{"compound": "magnesium bromide (MgBr₂)", "space_group": "P4₂/mnm", "method": "HSE06@PBE", "calculated Eg^dir [eV]": 4.467, "expt.": "MgBr2 (P-3m1): band gap 8.2 eV"}
{"compound": "niobium diantimonide (NbSb₂)", "space_group": "C2/m", "system": "under biaxial strain of +0.8% in the (010) plane", "method": "MACE-MPA-0 (machine-learned potential)", "average volume per atom [Å3/atom]": 22.8, "expt.": "unstrained NbSb2 (C2/m): volume 22.35 Å³/atom (diffraction)"}
{"compound": "SbAlPAs", "space_group": "R3m", "method": "PET-OMat-S (machine-learned potential)", "lowest zone-center optical phonon frequency (negative if imaginary) [1/cm]": 52.84}
{"compound": "V₅B₂Si", "space_group": "I4/mcm", "system": "under biaxial strain of -0.8% in the (100) plane", "method": "LDA", "calculated band-gap energy [eV]": 0.00}
{"compound": "rock salt sodium chloride", "system": "under uniaxial strain of +2% in the [001] direction, other dimensions fixed", "method": "PBEsol", "remark": "without LO-TO splitting", "highest phonon wavenumber at q = 0 (without LO–TO splitting) [1/cm]": 173, "expt.": "NaCl (Fm-3m): highest zone-centre phonon 164 cm⁻¹ (film, far-infrared transmission)"}
{"compound": "cadmoselite (cadmium selenide)", "method": "PBE", "remark": "without LO-TO splitting", "highest phonon wavenumber at q = 0 (without LO–TO splitting) [1/cm]": 174}
{"compound": "GaAl3B2N6", "space_group": "P3m1", "system": "at 12 GPa", "method": "PBEsol", "average volume per atom [Å3/atom]": 8.7}
{"compound": "LiTi2Cr6O13", "space_group": "R-3", "method": "PBE+U", "a [Å]": 7.859, "unit-cell parameter c [Å]": 14.01}
{"compound": "TaVO4", "space_group": "Cmmm", "method": "PBE", "formation energy from the elements [eV per atom]": -2.56}
{"compound": "CuMnMo2O8", "space_group": "P-1", "method": "PBE+U", "average volume per atom [Å3/atom]": 13.5}
{"compound": "rock-salt TiN", "space_group": "Fm-3m", "system": "-1% uniaxial strain along [001]", "method": "PBEsol", "D(EF) [states/eV per atom]": 0.402, "Fermi velocity averaged over the Fermi surface [10⁵ m/s]": 7.395, "E(ε) − E(0) [meV atom⁻¹]": 1.938, "stress along the uniaxial loading direction (positive for tension) [GPa]": -6.574}
{"compound": "Hf₃W₃Al₂C₄", "space_group": "P3m1", "method": "SCAN", "average volume per atom [Å3/atom]": 13.2}
{"compound": "silicon carbide (SiC)", "space_group": "P3m1", "system": "+3% (101̄0) biaxial strain, out-of-plane dimension fixed", "method": "r2SCAN", "electron effective mass [m_0]": 0.36, "expt.": "unstrained SiC (α, P63mc): electron mass 0.6 m_e (averaged effective mass)"}
{"compound": "fluorite-type CoSi2", "space_group": "Fm-3m", "system": "+1% biaxial strain in the (001) plane", "method": "PET-OMat-S (machine-learned potential)", "E(ε) − E(0) [meV atom⁻¹]": 2.007, "mean in-plane normal stress in the tension-positive convention [GPa]": 2.331}
{"compound": "B2 NiTi", "space_group": "Pm-3m", "method": "RPBE", "density of states within about 0.2 eV of the Fermi energy [states/eV per atom]": 1.494, "Fermi velocity averaged over the Fermi surface [10⁵ m/s]": 3.185, "structural energy difference relative to the P21/m form [meV atom⁻¹]": 39.46}
{"compound": "Ba2TiSnO6", "space_group": "P4/mmm", "method": "r2SCAN", "a [Å]": 5.744, "unit-cell parameter c [Å]": 4.079, "mass per unit volume [g/cm³]": 6.630, "average nearest-neighbor distance [Å]": 2.176, "minimum first-shell coordination distance d_min of O [Å]": 1.980, "distance from O to its farthest first-shell neighbor [Å]": 2.082}